Simulation summary

1. ScWC₂ in R3̄m, #166: DFT (r2SCAN) shear modulus 196 GPa, elastic modulus 474 GPa
2. Mg₂Cu₂SnGe in P4̄m2, #115: DFT (r2SCAN) shear modulus 39 GPa, elastic modulus 100 GPa
3. Zr₆ON₄H₂ in R3̄m, #166: DFT (r2SCAN) shear modulus 113 GPa, elastic modulus 290 GPa
4. Ti₁₀Ta₅C₁₂ in R3, #146: DFT (r2SCAN) shear modulus 184 GPa, elastic modulus 444 GPa
5. anatase hafnium(IV) oxide: DFT (r2SCAN) shear modulus 49 GPa, elastic modulus 136 GPa; vs experiment: HfO2 (P21/c): shear modulus = 109.2 GPa (powder, sonic resonance at room temperature); HfO2 (monoclinic, P21/c): Young's modulus = 240 GPa (298 K)
6. NaMg₂B₆C₆ in P3̄1m, #162: DFT (r2SCAN) shear modulus 59 GPa, elastic modulus 151 GPa
7. TlBa2F7 in P21/c: r2SCAN+rVV10 shear modulus 28 GPa, elastic modulus 73 GPa
8. NaLiCuAsS₄ in I4̄, #82: r2SCAN+rVV10 shear modulus 14.8 GPa, elastic modulus 39.6 GPa
9. cinnabar-type mercury(II) selenide: r2SCAN+rVV10 shear modulus 14 GPa, elastic modulus 36 GPa; vs experiment: HgSe (F-43m): shear modulus = 14.8 GPa (isotropic average of measured elastic constants)
10. Ni₂CrWO₈ in Pmmn, #59: DFT (r2SCAN) shear modulus 51 GPa, elastic modulus 127 GPa
11. NbVO₄ in P4̄2₁m, #113: r2SCAN+U shear modulus 90 GPa, elastic modulus 236 GPa
12. MgAl₂Ti₃O₁₀ in P1̄, #2: DFT (r2SCAN) shear modulus 106 GPa, elastic modulus 269 GPa